optB88-vdW run on trigonal SnHf₂S₃Se₃ in P3m1, #156 finished: calculated smallest direct gap = 0.976 eV
HSE06 run on CsNa2Bi in Pmmn finished: calculated smallest direct gap = 0.427 eV
PBEsol run on tetragonal ordered Mg₀.₅Cd₀.₅SiP₂ in I-4, #82 finished: calculated smallest direct gap = 1.335 eV
TASK run on orthorhombic InMgNO in Pmc2₁, #26 finished: calculated smallest direct gap = 1.719 eV
HSE06 run on trigonal GaIn₂N₃ in P-3m1, #164 finished: calculated smallest direct gap = 1.684 eV
HSE06 run on SiCO2Cl in C2/m finished: calculated smallest direct gap = 2.526 eV
optB88-vdW run on tetragonal SnHf₃O₈ in I-42m, #121, +3.6% biaxial strain in the (001) plane finished: calculated smallest direct gap = 3.232 eV
HSE06 run on trigonal silver aluminum selenide in P3m1, #156, +1.5% uniaxial strain along [1-100] finished: calculated smallest direct gap = 1.992 eV, energy relative to the unstrained cell = 0.858 meV/atom, uniaxial stress, positive in tension = 1.065 GPa [experiment: unstrained AgAlSe2 (I-42d): band gap 2.55 eV]
HSE06 run on trigonal ordered In₀.₅Al₁.₅BP₃ in P3m1, #156 finished: calculated smallest direct gap = 0.320 eV
GW (G0W0 from r2SCAN) run on monoclinic ordered AgInTe₀.₅Se₁.₅ in C2, #5 finished: calculated smallest direct gap = 0.829 eV
rev-vdW-DF2 run on Al5C3N in P63mc, +1% uniaxial strain along [11-20], other dimensions held finished: calculated smallest direct gap = 1.679 eV
DD-RSH-CAM+SOC run on tetragonal ZrKCs₂OH₅ in I4mm, #107, -0.5% uniaxial strain along [100] finished: calculated smallest direct gap = 5.349 eV
GW (G0W0 from HSE06) run on trigonal SnInNaF₆ in P312, #149 finished: calculated smallest direct gap = 6.819 eV
LDA run on tetragonal magnesium selenide in P4₂/mnm, #136, +3.38% shear strain between [001] and [110] finished: calculated smallest direct gap = 2.351 eV [experiment: unstrained MgSe (zinc blende, F-43m): band gap 4.05 eV (300 K)]
HSE06 run on monoclinic AuLaS₂ in P2₁/m, #11, +2.4% uniaxial strain along [100] finished: calculated smallest direct gap = 2.323 eV
HSE06 run on KTlH2F4 in I422 finished: calculated smallest direct gap = 6.568 eV
PBE0 run on tetragonal ThCs₂Br₅I in I4mm, #107, +1.6% uniaxial strain along [100], other dimensions held finished: calculated smallest direct gap = 5.601 eV, energy relative to the unstrained cell = 0.402 meV/atom, uniaxial stress, positive in tension = 0.177 GPa
HISS run on rhombohedral ordered Cd₀.₆Hg₀.₄Se₀.₂Te₀.₈ in R3m, #160, -2.4% biaxial strain in the (10-10) plane, other dimensions held finished: calculated smallest direct gap = 1.029 eV, energy relative to the unstrained cell = 13.29 meV/atom, mean in-plane stress, positive in tension = -2.783 GPa
HSE06 run on tetragonal ordered K₀.₅Na₀.₅RbSe in P4mm, #99 finished: calculated smallest direct gap = 2.300 eV, median energy of the optical transitions = 6.006 eV
HSE06 run on tetragonal zinc silicate in I-42m, #121, +0.5% uniaxial strain along [001] finished: calculated smallest direct gap = 5.159 eV [experiment: unstrained Zn2SiO4 (willemite, R-3): band gap 5.4 eV]
PBE0 run on monoclinic CdCu₂SiSSe₃ in Cm, #8, +1.6% uniaxial strain along [100] finished: calculated smallest direct gap = 2.308 eV, energy relative to the unstrained cell = 1.273 meV/atom, uniaxial stress, positive in tension = 1.181 GPa
GW (G0W0 from HSE06) run on tetragonal In₂CuPSe₂ in I-4m2, #119, at 2 GPa finished: calculated smallest direct gap = 0.653 eV
N12-SX run on tetragonal ordered CuGa₀.₅Al₀.₅S₂ in I-42m, #121 finished: calculated smallest direct gap = 2.271 eV
optB88-vdW run on SnGe3O6 in R3, at 1 GPa finished: calculated smallest direct gap = 3.106 eV
RS-DDH run on tetragonal BiMgK in P4/nmm, #129, at 4 GPa finished: calculated smallest direct gap = 1.569 eV [experiment: BiMgK (P4/nmm) at ambient pressure: band gap 0.02 eV (single crystal, 5.2 K, scanning tunnelling spectroscopy)]
HSEsol run on HfTiSe4 in P2/m, +2% biaxial strain in the (100) plane, other dimensions held finished: calculated smallest direct gap = 0.730 eV
PBEsol run on Na3As in Pm-3m finished: calculated smallest direct gap = 0.464 eV
RS-DDH run on cubic SrTiO3 in Pm-3m, +2.25% shear strain between [110] and [001] finished: calculated smallest direct gap = 3.748 eV [experiment: unstrained SrTiO3 (Pm-3m): smallest direct gap 3.85 eV (spectroscopic ellipsometry at room temperature)]
GW (G0W0 from HSE06) run on monoclinic ordered Cd₀.₂₅Hg₀.₂₅Zn₀.₅S in Cm, #8, -0.75% uniaxial strain along [010] finished: calculated smallest direct gap = 2.321 eV
DD-RSH-CAM run on monoclinic Bi₄SOSe₂Cl₄ in Cm, #8, +3% uniaxial strain along [001] finished: calculated smallest direct gap = 2.598 eV
HSE06 run on Cu2CdHfSe2Te2 in Fmm2, +0.5% biaxial strain in the (001) plane finished: calculated smallest direct gap = 1.703 eV
RS-DDH run on CsIrSe2 in P-3m1, on the lattice of CsIrS2 finished: calculated smallest direct gap = 2.058 eV